DFT results

SiI3 (R-3) / GW (G₀W₀@r2SCAN) / calculated direct band gap 5.208 eV
Ga7AlTeSe7 (P3m1), +1% uniaxial strain along [1-100], other dimensions held / HSE06+D3 / calculated direct band gap 1.483 eV / strain-induced change in total energy 0.059 meV per atom / applied uniaxial stress (σ > 0 for tension) 0.885 GPa
ZnBr2 (P-3m1) / r2SCAN+rVV10 / calculated direct band gap 3.988 eV
RbKOsO2F4 (Cm), at 4 GPa / HSEsol / calculated direct band gap 3.123 eV
C2N4O4S3 (C2/c) / DD-r2SCANH / calculated direct band gap 3.780 eV
N1 Nb1 O2 Sr1 (P4/mmm, #123) / HSE06 / calculated direct band gap 1.114 eV [experimental value: N1 Nb1 O2 Sr1 (perovskite, I4/mcm): band gap 1.8 eV (powder, UV-vis diffuse reflectance spectroscopy)]
C3H5AuClN (P21/m), at 8 GPa / revPBE0 / calculated direct band gap 4.825 eV
As1 Se1 (P2₁/c, #14), under 6 GPa / rev-vdW-DF2 / calculated direct band gap 0.535 eV